Ga3P2As (P3m1) | r2SCAN | computed band gap 1.63 eV
LaScO3 (P3m1), on the lattice of LaLuO3 | MACE-MPA-0 (machine-learned potential) | elastic constant C11 142.5 GPa | elastic constant C12 107.6 GPa | elastic constant C13 42.99 GPa | elastic constant C33 79.98 GPa | elastic constant C44 38.79 GPa
FeSi (P6/mmm, No. 191) | PET-OMat-S (machine-learned potential) | energy relative to the P213 structure 204.7 meV/atom
CdZn₅O₆ (P3m1, No. 156), -0.5% biaxial strain in the (0001) plane | PET-OMat-S (machine-learned potential) | energy relative to the unstrained cell 0.401 meV/atom | mean in-plane stress, positive in tension -0.977 GPa
cubic TiS₂ (Fd3̄m, No. 227) | LDA | bulk modulus 62 GPa; vs experimental value: TiS2 (P-3m1): bulk modulus = 45.9 GPa (by x-ray diffraction under pressure)
NbPtNi (Imm2, No. 44) | PBEsol | density 13.55 g/cm³ | mean distance to the nearest neighbour 2.672 Å | lattice constant a 2.764 Å | lattice constant b 3.750 Å | lattice constant c 8.196 Å | mean distance from the Nb site to its 12 nearest neighbours 2.718 Å
FeIrNi₂ (Pmm2, No. 25), at 12 GPa | PBE | spin polarisation near the Fermi level -2.42 % | largest spin moment on one atom 2.809 μB
beta-InSe, +0.8% biaxial strain in the (0001) plane | PBE+D3(BJ) | lowest optical phonon at the zone centre (negative if imaginary) 12.59 cm⁻¹
θ-Ni2Si (P63/mmc), at 10 GPa | PBEsol | change in volume -3.983 %
Mn₂ZrSnO₆ (R3, No. 146) | rigid-ion Morse (force field) | volume 12.1 Å³/atom
CuAu-ordered InGaSb2 (P-4m2), -0.5% biaxial strain in the (001) plane | LDA (remark: without LO-TO splitting) | top optical phonon 210 cm-1
MnFeGaAs (P2₁, No. 4), +1.5% biaxial strain in the (010) plane | PBEsol | density of states within about 0.2 eV of the Fermi level 0.663 states/eV per atom | spin polarisation near the Fermi level -58.00 % | largest spin moment on one atom 2.002 μB | energy relative to the unstrained cell 4.707 meV/atom | mean in-plane stress, positive in tension 3.970 GPa
CsSmMnSe₄ (P2₁2₁2₁, No. 19) | PBE | volume 31.2 Å³/atom
CsRbOs₄O₁₂ (I4̄m2, No. 119) | MACE-MPA-0 (machine-learned potential) (remark: doubtful) | bulk modulus 117 GPa
cubic perovskite CaTiO₃, at 8 GPa | PBEsol+U (remark: without LO-TO splitting) | top optical phonon 695 cm-1
ScSbSeSTe, sheet, +1% biaxial strain in its plane | PET-OMAD-S (machine-learned potential) | energy relative to the unstrained cell 1.458 meV/atom | mean in-plane stress, positive in tension 0.842 N/m